DFT results

We ran DFT-PBEsol on aluminum indium gallium oxide (AlInGa2O6) in P-3m1 (remark: without LO-TO splitting) and found that its highest-frequency Γ mode without LO–TO splitting is 676 cm⁻¹.

When wurtzite MgTe is calculated with DFT-PBEsol, the c$_{33}$ is 56.23 GPa, the c$_{44}$ is 9.85 GPa, the Poisson's ratio (Hill) is 0.362, the longitudinal wave speed c$_{L}$ in a polycrystal is 3.687 km/s, the transverse elastic wave velocity in the polycrystal is 1.717 km/s and the θ$_{D}$ from the mean sound velocity is 178.7 K.

When SrGaAl$_{2}$Si in P-3m1 (-1% uniaxial strain along [1-100]) is calculated with RPBE, the density of states within about 0.2 eV of the Fermi energy is 0.294 states/eV per atom.

We ran DFT-PBEsol on Sr3MgO4 in P4/mmm (on the lattice of Ca3MgO4) and found that its bulk modulus B$_{0}$ is 213 GPa.

We ran DFT-PBE on fcc Co and found that its density of states within about 0.2 eV of the Fermi energy is 1.178 states/eV per atom, its average electron speed at the Fermi level is 3.747 10⁵ m/s, its degree of spin polarisation around E$_{F}$ is -73.67 %, its VRH shear modulus G is 104.7 GPa, its polycrystalline Young's modulus (Hill) is 270.3 GPa and its c$_{11}$ is 299.2 GPa. Experimentally, Co (Fm-3m) has a Young's modulus of 199.7 GPa (β (fcc), 298 K) and a C11 of 225 GPa (298 K). Experimentally, Co (P63/mmc) has a shear modulus of 74.82 GPa (polycrystal, 298 K).

We ran PET-OMat-S (machine-learned potential) on SmH3O3 in P63/m and found that its mean atomic volume is 9 Å³ per atom.

When antifluorite Ir$_{2}$P is calculated with PET-OMat-S (machine-learned potential), the VRH shear modulus G is 78.05 GPa, the polycrystalline Young's modulus (Hill) is 213.7 GPa, the c$_{11}$ is 552.4 GPa, the c$_{12}$ is 131.8 GPa, the c$_{44}$ is 34.22 GPa and the Poisson's ratio (Hill) is 0.369.

We ran DFT-HSE06 on cubic perovskite BaTiO$_{3}$ and found that its theoretical direct band gap is 3.302 eV. As measured, it has a band gap of 3.41 eV (thermal gap from high-temperature equilibrium conductivity (above 600 C), conductivity minimum vs PO2).

We ran DFT-PBEsol on Mn2Fe2PtNi5 in P4mm (+0.5% uniaxial strain along [001]) and found that its density of states within about 0.2 eV of the Fermi energy is 1.007 states/eV per atom, its degree of spin polarisation around E$_{F}$ is -43.70 % and its highest spin moment of any atom is 3.360 Bohr magnetons.

We ran rigid-ion Morse (force field) on BaSrZrSnO$_{6}$ in P4$_{2}$/mmc and found that its transverse elastic wave velocity in the polycrystal is 3.954 km/s and its θ$_{D}$ from the mean sound velocity is 540.3 K.

When InGaSSe in P-6m2 (-3% uniaxial strain along [0001]) is calculated with SevenNet-0+D3(BJ) (machine-learned potential), the mean atomic volume is 25 Å³ per atom.

When ordered Sn$_{0.5}$Ge$_{0.25}$Si$_{0.25}$ in Pmm2 (-2% biaxial strain in the (001) plane) is calculated with GFN1-xTB (tight binding) (remark: without LO-TO splitting), the highest-frequency Γ mode without LO–TO splitting is 350 cm⁻¹.

When CdV$_{2}$P$_{4}$O$_{14}$ in P-1 is calculated with PBEsol+U, the magnetic moment is 0.2 μB/atom.

We ran DFT-PBEsol on YHf2Zr in Pmm2 (+3.6% uniaxial strain along [001], other dimensions held) (remark: without LO-TO splitting) and found that its highest-frequency Γ mode without LO–TO splitting is 161 cm⁻¹.

We ran BLYP+D3 on chalcopyrite ZnSnSb$_{2}$ (remark: doubtful: the differences between the cells may be largely numerical noise or rounding) and found that its lowest ω$_{opt}$(Γ) (< 0 if imaginary) is 42.38 cm⁻¹.

We ran PET-MAD-S 1.6 (machine-learned potential) on BaAl2ZrO6 in P21/m (at 1.5 GPa) and found that its mean atomic volume is 14 Å³ per atom.